Calculated properties

r2SCAN run on trigonal Ba₂PtSn₆ (P3̄m1) finished: average volume per atom = 29.2 Å^3/atom
r2SCAN run on monoclinic AcAsO₃ (P2₁/m) finished: average volume per atom = 15.3 Å^3/atom
r2SCAN run on LaIr (P63/mmc) finished: average volume per atom = 25.1 Å^3/atom
r2SCAN run on orthorhombic WNi₃Rh₄ (Pmma) finished: average volume per atom = 12.9 Å^3/atom
r2SCAN run on monoclinic Li₃Ce₂TiSe₆ (C2/m) finished: average volume per atom = 23.8 Å^3/atom
r2SCAN run on monoclinic Pd₈AuGa₂ (C2/m) finished: average volume per atom = 15.0 Å^3/atom
r2SCAN run on orthorhombic PdAu₄In₂ (Cmmm) finished: average volume per atom = 19.3 Å^3/atom
r²SCAN+rVV10 run on monoclinic Rb₃Ce₂ScS₆ (C2/m) finished: average volume per atom = 27.7 Å^3/atom
r2SCAN run on monoclinic Hf₃Mn₂Ga₄ (C2/m) finished: average volume per atom = 16.9 Å^3/atom
r2SCAN run on RbMgAlH6 (Imma) finished: average volume per atom = 12.1 Å^3/atom
r2SCAN run on AgRhO2 (P63/mmc) finished: average volume per atom = 12.8 Å^3/atom
r²SCAN+rVV10 run on orthorhombic Cs₂SnO₂ (P2₁2₁2₁) finished: average volume per atom = 26.8 Å^3/atom
r2SCAN run on tetragonal K₃ReO₄ (I4̄2m) finished: average volume per atom = 18.5 Å^3/atom
r2SCAN run on tetragonal La₂Cu₄InGa₃ (P4̄m2) finished: average volume per atom = 19.1 Å^3/atom
r2SCAN run on tetragonal Cs₂RbCu₂F₇ (I4/mmm) finished: average volume per atom = 16.6 Å^3/atom
r2SCAN run on orthorhombic La₃Au₂Zn₂Si₄ (Immm) finished: average volume per atom = 21.1 Å^3/atom
r²SCAN+U run on Ag2Mn3Cl8 (R-3m) finished: average volume per atom = 23.6 Å^3/atom
r²SCAN+rVV10 run on BiCdI (P21/m) finished: average volume per atom = 35.7 Å^3/atom
r2SCAN run on orthorhombic La₂Au₃Ga₅ (Ibam) finished: average volume per atom = 20.6 Å^3/atom
r2SCAN run on La2NiGa2 (C2/m) finished: average volume per atom = 24.0 Å^3/atom
r2SCAN run on rhombohedral MgGeP (R3̄m) finished: average volume per atom = 22.5 Å^3/atom
r2SCAN run on kröhnkite-type Na₂Cd(SeO₄)₂·2H₂O finished: average volume per atom = 11.6 Å^3/atom; vs measured: volume = 11.71 Å³/atom (diffraction)
r²SCAN+rVV10 run on RbNa2GaP2 (Ibam) finished: average volume per atom = 25.6 Å^3/atom
r2SCAN run on tetragonal Sr₄OF₆ (P4₂/nmc) finished: average volume per atom = 17.6 Å^3/atom
r²SCAN+rVV10 run on monoclinic SrSiS₃ (P2₁/c) finished: average volume per atom = 26.9 Å^3/atom
r2SCAN run on orthorhombic La₆ScMg₅ (Cmmm) finished: average volume per atom = 31.5 Å^3/atom
r2SCAN run on rhombohedral Y₂Ni₁₅Cu₂ (R3̄m) finished: average volume per atom = 12.3 Å^3/atom
r2SCAN run on V3SiB4 (Pmmm) finished: average volume per atom = 8.8 Å^3/atom
r2SCAN run on tetragonal KPt₄Ge₄ (I422) finished: average volume per atom = 19.8 Å^3/atom
r2SCAN run on tetragonal HfTi₂Ga₂ (P4/mbm) finished: average volume per atom = 17.2 Å^3/atom
r²SCAN+rVV10 run on monoclinic LiN₃O₄·2H₂O (C2/c) finished: average volume per atom = 9.2 Å^3/atom
r2SCAN run on Sr2FeIr2 (Immm) finished: average volume per atom = 22.3 Å^3/atom